| crystal | symmetry | case | functional | remark | result | expt. |
|---|---|---|---|---|---|---|
| SrAlSi(11-20) slab | P-6m2, hexagonal | slab thickness = 6.4 Å | DFT (r2SCAN) | - | surface energy 0.99 J/m2 | - |
| ZrSiC2 | Pmc21 | neutral Si vacancy, 32-atom cell, from the pure elements | DFT-PBE | - | defect formation energy 3.87 eV | - |
| Cd3ZnTeSe3 | R3m, rhombohedral | - | DFT-PBE | - | energy of formation -0.58 eV/atom | - |
| FeB-type manganese monoboride(001) slab | - | slab thickness = 6.2 Å | DFT (r2SCAN) | doubtful | work function 4.50 eV | - |
| In3Ga3PAs5 | Pmm2 | neutral As vacancy (site 1 of 3), 24-atom cell, from the pure elements | DFT-PBEsol | doubtful | defect formation energy 2.33 eV | - |
| Zr2GeSiO8 | I-4, tetragonal | - | DFT-PBE | - | hole mass (harmonic mean over directions) 1.586 m_e | - |
| CeRh2P2(100) slab | P4/nmm, tetragonal | slab thickness = 8.2 Å | WC | doubtful: it includes the strain energy of another functional's geometry | surface energy 1.37 J/m2 | - |
| lead dibromide | P3m1, trigonal | ultrathin sheet, 2-layer-thick film | rVV10 | - | electron affinity 4.57 eV | - |
| LiFeP | P4/nmm | (100) surface, 7.4 Å film | DFT-PBE | doubtful | surface energy 1.64 J/m2 | - |
| wurtzite zinc(II) oxide(10-10) slab | - | slab thickness = 11.4 Å | DFT (LDA) | - | ionization energy 6.24 eV | ionisation energy = 7.82 eV ((10-10) face) |
| AIS | Fdd2, orthorhombic | neutral In_i, in-plane strain: -1% biaxial, plane: (110), cell size: 32 atoms, μi = μi(pure element) | DFT (r2SCAN) | doubtful: it includes the strain energy of another functional's geometry | defect formation energy 2.71 eV | - |
| SbVS4 | P2/m | sheet, 2 layers | rVV10 | doubtful | work function 5.77 eV | - |
| cadmium(II) chloride | - | Se_Cl in a sheet, 1-in-24 replacement | DFT (r2SCAN) | - | net spin moment of the cell 1 μB; largest spin moment on one atom 0.487 μB | - |
| In2AlN3(010) slab | Imm2, orthorhombic | slab thickness = 20.3 Å | revTPSS | - | ionization energy 5.05 eV | - |
| BaSn3 | P6_3/mmc, hexagonal | neutral v_Ba, 24-atom host supercell, Sn-rich regime | PET-OMat-S (machine-learned potential) | - | defect formation energy 0.59 eV | - |
| antifluorite disodium sulfide(110) slab | Fm-3m, cubic | slab thickness = 9.3 Å | DFT-PBE | - | mean distance to the nearest neighbour 2.773 Å; distance between the film's outermost nuclei 6.829 Å; shortest distance between two atoms 2.761 Å | - |
| scandium orthotantalate(100) slab | I-4m2, tetragonal | slab thickness = 3.9 Å | DFT (r2SCAN) | - | ionization energy 7.65 eV | - |
| Ni2GeSi(110) slab | Pmm2, orthorhombic | slab thickness = 9.0 Å | DFT-PBE | doubtful: it includes the strain energy of another functional's geometry | surface energy 0.79 J/m2 | - |
| InGa2AlO6 | R3, rhombohedral | - | DFT-PBEsol | - | lattice constant a 5.079 Å; lattice constant c 13.64 Å | - |
| TiHfCN(11-20) slab | R3m, rhombohedral | slab thickness = 9.4 Å | SevenNet-l3i5 (machine-learned potential) | - | surface energy 2.76 J/m2 | - |
| rocksalt scandium mononitride | Fm-3m, cubic | - | revPBE | - | density of states within about 0.4 eV of the Fermi level 0.033 states/eV per atom | - |
| MgZnO2(11-20) slab | P3m1, trigonal | slab thickness = 8.2 Å | PBE+D3 | - | computed smallest direct gap 2.179 eV | MgZnO2 (alloy, P63mc): band gap = 4.5 eV (film) |
| HfZrSiGe | Pmn2_1, orthorhombic | - | DFT-PBEsol | - | density of states within about 0.2 eV of the Fermi level 0.216 states/eV per atom | - |
| antifluorite lithium sulphide | Fm-3m, cubic | - | HSE03 | - | computed widest gap near the Fermi level 4.136 eV; computed gap between filled and empty levels 4.136 eV | - |
| HfNbCN(11-20) slab | P3m1, trigonal | slab thickness = 7.7 Å | DFT-PBE | - | work function 3.79 eV | - |
| ScGe2SbTe5 | P3m1, trigonal | - | rVV10 | - | lattice constant a 4.284 Å; lattice constant c 17.29 Å | - |
| rutile titania | P4_2/mnm, tetragonal | - | hybrid DFT (HSE06) | - | computed widest gap near the Fermi level 3.350 eV; computed gap between filled and empty levels 3.350 eV | band gap = 3.0 eV (rutile, direct) |
| K2Au2GeSe4 | - | (010)-cut slab, with a thickness of about 10 Å, orientation given in the ordered crystal's own axes | PW91 | - | electron affinity 3.61 eV | - |
| 2H-carborundum | - | N_C, 1-in-18 replacement | hybrid DFT (HSE06) | doubtful | net spin moment of the cell 0.499 μB; largest spin moment on one atom 0.013 μB | - |
| TlGaSeTe | P4/mbm | (100) surface, 4.2 Å film | HSE06@PBE | - | computed band gap 1.43 eV | - |
| C14 ZrAl2 | P63/mmc | neutral Zr vacancy, 36-atom cell, Al-rich | PET-OMat-S (machine-learned potential) | - | defect formation energy 1.39 eV | - |
| 2H-tungsten telluride | - | ultrathin sheet, 2-layer-thick film | optB88-vdW | - | ionization energy 4.82 eV | - |